Computed values

Task: estimate the PET-MAD-S 1.6 (machine-learned potential) result for Heusler LiAg$_{2}$Sn.
Answer: volume 18.1 Å^3/atom
Measurements on LiAg2Sn (Fm-3m) find a volume of 17.90 Å³/atom (293 K, diffraction).

Task: estimate the DFT-PBEsol result for tetragonal Ba$_{2}$HgFeS$_{4}$ in P4/mmm (biaxial ε$_{∥}$ = +1%, (110) plane).
Answer: lattice constant a 4.552 Å, c lattice constant 10.69 Å, crystal density 4.942 g/cc, mean nearest-neighbor separation 2.519 Å, shortest S nearest-neighbour distance 2.276 Å and longest S bond length in the first coordination shell 2.365 Å

Task: estimate the SevenNet-l3i5 (machine-learned potential) result for rhombohedral ScZnInO$_{4}$ in R3m (biaxial ε$_{∥}$ = +2%, (0001) plane).
Answer: E$_{strained}$ − E$_{unstrained}$ 8.680 meV per atom and mean biaxial stress (tension positive) 5.114 GPa

Task: estimate the DFT-PBE result for hexagonal BaZrSe3 in P63/mmc (at 1 GPa).
Answer: lattice constant a 7.171 Å, c lattice constant 6.384 Å, crystal density 5.438 g/cc, mean nearest-neighbor separation 2.869 Å, shortest Ba nearest-neighbour distance 3.587 Å and longest Ba bond length in the first coordination shell 3.754 Å

Q: What does DFT-r2SCAN give for monoclinic HgNI in P2$_{1}$/c (under 4 GPa pressure)?
A: The lattice constant a is 5.982 Å, the b is 8.762 Å, the c lattice constant is 8.063 Å, the crystal density is 6.916 g/cc, the mean nearest-neighbor separation is 2.181 Å and the average distance from the I site to its first coordination shell is 2.624 Å.

Task: estimate the DFT-PBE result for TaNbC2 in P-6 (+2.25% uniaxial strain along [0001], other dimensions held).
Answer: density of states N(E) averaged over approximately E$_{F}$ ± 0.4 eV 0.565 states/eV per atom, E$_{strained}$ − E$_{unstrained}$ 8.159 meV per atom and uniaxial stress (tension positive) 10.64 GPa

Q: What does DFT-PBE give for AgCoAl2 in R3m?
A: The magnetic moment per atom is 0.26 μ_B/atom.

Q: What does DFT-PBEsol give for hcp Pd in P63/mmc (remark: doubtful)?
A: The avg. Fermi velocity v$_{F}$ is 2.486 10⁵ m/s.

Q: What does GFN1-xTB (tight binding) give for PbSi3C4 in P3m1?
A: The average electron effective mass is 0.54 m_e.

Task: estimate the DFT-PBEsol result for MAX-phase Mo$_{2}$GaC (-0.8% axial strain in the [1$\bar{1}$00] direction).
Answer: lattice constant a 3.017 Å, c lattice constant 13.13 Å, crystal density 8.744 g/cc, mean nearest-neighbor separation 2.257 Å, shortest Ga nearest-neighbour distance 2.738 Å and longest Ga bond length in the first coordination shell 3.035 Å
In experiments on unstrained Mo2GaC (MAX phase, P63/mmc), a = 3.01, c = 13.18 Å. In experiments on unstrained Mo2GaC (P63/mmc), the density is 8.79 g/cm³ (theoretical density from lattice parameters).

Task: estimate the PET-OMat-S (machine-learned potential) result for trigonal LiMo$_{3}$Te$_{6}$ in P$\bar{3}$m1 (remark: doubtful: it includes the strain energy of another functional's geometry).
Answer: formation energy per atom -0.14 eV atom⁻¹

Q: What does DFT (LDA) give for fcc Ir in Fm-3m?
A: The density of states N(E) averaged over approximately E$_{F}$ ± 0.2 eV is 0.860 states/eV per atom, the avg. Fermi velocity v$_{F}$ is 8.334 10⁵ m/s, the Hill-averaged shear modulus G$_{H}$ is 253.2 GPa, the Young's modulus (Voigt–Reuss–Hill average) is 628.8 GPa, the stiffness matrix element C11 is 672.6 GPa and the stiffness matrix element C12 is 273.0 GPa.
Measurements on it find a shear modulus of 210 GPa (fcc, 298 K, annealed), a Young's modulus of 517 GPa (polycrystal, annealed), a C11 of 580 GPa (single crystal, 300 K) and a C12 of 252 GPa (0 K).

Q: What does SCAN give for CrOCl in P2/c?
A: The directionally averaged hole effective mass (harmonic mean) is 2.104 m_e and the largest local magnetic moment (spin contribution) is 2.796 μB.

Task: estimate the MACE-MPA-0 (machine-learned potential) result for rhombohedral Ba$_{3}$Ag$_{2}$ in R$\bar{3}$ (-2% axial strain in the [11$\bar{2}$0] direction).
Answer: volume 41.2 Å^3/atom

Q: What does DFT-HSE06 give for double perovskite Cs2AgInBr6 in Fm-3m?
A: The computed smallest valence-to-conduction band gap at the same k-point is 1.363 eV.
In the lab, Cs2AgInBr6 (Fm-3m) shows an optical gap of 2.36 eV (powder, diffuse reflectance).

Task: estimate the DFT-PBEsol result for cubic YZn in Pm$\bar{3}$m (lattice parameters set to LaZn values) (remark: doubtful).
Answer: avg. Fermi velocity v$_{F}$ 3.179 10⁵ m/s

Q: What does HSE06@PBE give for monoclinic SnGeC$_{2}$ in Cm (biaxial ε$_{∥}$ = +0.5%, (001) plane)?
A: The computed smallest valence-to-conduction band gap at the same k-point is 2.745 eV.

Task: estimate the DFT-PBE result for cubic Au (gold) in Fm$\bar{3}$m.
Answer: stiffness matrix element C44 35.07 GPa, isotropic Poisson ratio (VRH) 0.425, v$_{L}$ (polycrystal) 2.970 km/s, polycrystalline shear wave velocity 1.074 km/s and Debye temperature Θ$_{D}$ from the average sound velocity 137.8 K
As measured, it has a C44 of 42 GPa (fcc, 298 K), a Poisson's ratio of 0.42 (fcc, as drawn), a longitudinal speed of sound of 3.24 km/s (approximate), a transverse speed of sound of 1200 m/s (293 K, hard-drawn) and a Debye temperature of 165 K (fcc, 0 K, calorimetric).

Q: What does DFT (LDA) give for monoclinic MgZn$_{3}$O$_{4}$ in Cm (remark: doubtful: it includes the strain energy of another functional's geometry)?
A: The formation energy per atom is -2.00 eV atom⁻¹.

Q: What does DFT-PBEsol give for tetragonal InAlP$_{2}$ in P$\bar{4}$m2 (biaxial ε$_{∥}$ = -0.5%, (001) plane) (remark: without LO-TO splitting)?
A: The highest phonon wavenumber at q = 0 (without LO–TO splitting) is 415 cm-1.

Task: estimate the PET-OMat-S (machine-learned potential) result for L12 TiPt$_{3}$.
Answer: v$_{L}$ (polycrystal) 4.619 km/s, polycrystalline shear wave velocity 2.452 km/s and Debye temperature Θ$_{D}$ from the average sound velocity 328.2 K

Task: estimate the MACE-MPA-0 (machine-learned potential) result for tetragonal Hg$_{2}$SeTe in P4/mmm.
Answer: formation energy per atom -0.03 eV atom⁻¹

Task: estimate the PET-OMAD-S (machine-learned potential) result for zinc-blende CdTe in F-43m (-1% uniaxial strain along [001]).
Answer: E$_{strained}$ − E$_{unstrained}$ 0.206 meV per atom and uniaxial stress (tension positive) -0.206 GPa

Task: estimate the PBE+D3(BJ) result for a nanosheet of GeS (germanium monosulfide) (biaxial in-plane strain ε = -0.75%).
Answer: ionization potential (IP) 4.72 eV